Simulation summary

Calculations on SnCuO₂ (P4mm) with LDA yield a density of states within about 0.2 eV of the Fermi level of 0.446 states/eV per atom and a mean Fermi velocity of 3.226 10⁵ m/s.

Calculations on Li₂RhPtGa₄ (R-3m) with r2SCAN yield an energy of formation of -0.61 eV/atom.

Calculations on the (010) Al₃NPSb surface (Cm) (d_slab = 7.3 Å) with PBEsol yield an electron affinity of 4.04 eV.

Calculations on a (11-20)-oriented slab of Al₄PAs₂Sb (approximately 8 Å thick, indexed in the ordered unit cell, with N on the outermost Sb sites) with PBE yield a mean distance to the nearest neighbour of 2.303 Å, a height between the outermost atoms of 6.506 Å and a distance from a replaced site to the nearest atom of the rest of the film of 1.849 Å.

Calculations on BaPbSn₂F₈ (C2/m) with HSE06@PBE yield a calculated smallest direct gap of 5.136 eV.

Calculations on the (100) surface of D022 VPd3 (I4/mmm) (7.6 Å film) with PBEsol yield a density of states within about 0.2 eV of the Fermi level of 1.008 states/eV per atom, a spin polarisation near the Fermi level of 41.79 % and a largest spin moment on one atom of 1.223 μB.

With PBE+D3(BJ), we obtain for a 2D sheet of BiSb₅Se₃Te₆ (Cm) (1 layer thick) a cleavage energy of 0.44 J/m2.

Calculations on Al₂ScGaN₄ (Cm) with r2SCAN yield a mean electronic relative permittivity of 6.474 and a long-wavelength refractive index (mean over directions) of 2.545.

With LDA, we obtain for Mg₄AgAu₃ (Im-3m) a volume of 16.7 Å³/atom.

Calculations on YAlSc₄N₆ (Cm) with PET-OMat-S (machine-learned potential) yield a transverse speed of sound in a polycrystal of 5.215 km/s and an elastic Debye temperature of 759.5 K.

With SCC-DFTB (tight binding), we obtain for metallic silver (R-3m) a density of states within about 0.2 eV of the Fermi level of 0.343 states/eV per atom and a mean Fermi velocity of 11.26 10⁵ m/s.

Calculations on MgLaAuAl (F-43m) with revPBE yield an energy of formation of -0.47 eV/atom.

Calculations on the (001) elemental iron surface (Fm-3m) (d_slab = 3.4 Å) with PBE (remark: doubtful) yield a work function of 4.43 eV. Measurements on Fe (Im-3m) find a work function of 4.4 eV ((001) face, approximate value).

With PW91, we obtain for CsCl-type ScAg an energy of formation of -0.31 eV/atom. As measured, ScAg (Pm-3m) has a formation enthalpy of -52.5 kJ/mol.

With r2SCAN, we obtain for Hg substituting for Al (next to 6 Al, 2 Cu and 4 Mo) in Mo2CuAl5 (P4/mmm) (20% Hg) a lattice constant a of 3.777 Å, a lattice constant c of 8.555 Å, a mean distance from the doped site to its 12 nearest neighbours of 2.850 Å and a change in volume per atom of 5.285 %.

Calculations on the (311) fcc elemental magnesium surface (d_slab = 6.8 Å) with r2SCAN+D4 yield a surface energy of 0.80 J/m2. Measurements on Mg (P63/mmc) find a mean surface energy of 0.79 J/m².

With PBE+D3, we obtain for a 2D sheet of indium(II) telluride an electron affinity of 3.72 eV.

With PET-OMat-S (machine-learned potential), we obtain for Cd₄Hg₂S₃Se₃ (P3m1) a shear modulus (Hill average) of 15.61 GPa, a Young's modulus (Hill average) of 42.17 GPa, an elastic constant C11 of 72.76 GPa, an elastic constant C12 of 36.11 GPa, an elastic constant C13 of 31.59 GPa and an elastic constant C33 of 78.87 GPa.

With PBEsol, we obtain for the (010) surface plane of sinoite (disilicon dinitride oxide) (d_slab = 8.3 Å) (remark: doubtful: it includes the strain energy of another functional's geometry) a surface energy of 2.18 J/m2.

With PBE0@PBE, we obtain for a 2D sheet of ZrSn₂S₆ an ionization energy of 7.58 eV.

Calculations on TiMoAl₁₀ (P312) with PBEsol (remark: doubtful) yield a density of states within about 0.4 eV of the Fermi level of 0.479 states/eV per atom.

Calculations on the (110) rock salt zinc monoxide surface (Fm-3m) (d_slab = 6.0 Å) with r2SCAN yield an ionization energy of 5.33 eV. In experiments on ZnO (P63mc), the ionisation energy is 7.82 eV (photothreshold).

Calculations on the (11-20) TiSiC₂ surface (R3m) (d_slab = 9.5 Å) with LDA yield an electron affinity of 3.50 eV.

Calculations on a sheet of BN (Fmm2) (2 layers) with optB88-vdW yield a cleavage energy of 0.55 J/m2.

With PBE, we obtain for the (100) CdZn₄STe₄ surface (Imm2) (d_slab = 8.7 Å) a surface energy of 0.24 J/m2.

Calculations on eta2-AlCu with PBEsol yield a volume of 13.7 Å³/atom. Experimentally, it has a volume of 14.03 Å³/atom (diffraction).

With PBE, we obtain for a neutral Ba self-interstitial in Ba₂ZrSnO₆ (P4/mmm) (30-atom simulation cell) a largest shift of a host atom of 0.620 Å.

With PBEsol, we obtain for a neutral Cu antisite on the Ni site in NiCuSi (F-43m) (24-atom supercell, elemental reference states) a defect formation energy of 0.67 eV.

With PBEsol, we obtain for ScTaC2 (R-3m) a density of states within about 0.4 eV of the Fermi level of 0.160 states/eV per atom.

Calculations on yttrium dialuminide (I4₁/amd) with PBEsol (remark: doubtful) yield a density of states within about 0.4 eV of the Fermi level of 0.525 states/eV per atom.

Calculations on the (0001) α-quartz silicon(IV) oxide surface (P3₂21) (d_slab = 7.3 Å) with HSE06@PBE yield an electron affinity of 4.17 eV. In the lab, SiO2 (amorphous) shows an electron affinity of 0.9 eV (300 K, approximate).

Calculations on Ta₅NbO₁₅ (P1) with SevenNet-0+D3(BJ) (machine-learned potential) yield an energy of formation of -2.76 eV/atom.